DFT results

crystal & symmetry & system & functional & result & measured \\
\hline
ordered LaCuGe0.5Si0.5 & #99 & - & r2SCAN & ρλ figure of merit for c-axis transport 85.76 10⁻¹⁶ Ω m² & - \\
Ti3C2N & #164 & - & PBEsol & V/N 10 Å³ per atom & - \\
Cd4BeTe5 & R3m & +2% uniaxial strain along [0001] & HSE06 & calculated electronic band gap 1.6 eV & - \\
NiAs-type SnCu & - & - & PET-OMAD-S (machine-learned potential) & V/N 18 Å³ per atom & volume = 19.33 Å³/atom (diffraction) \\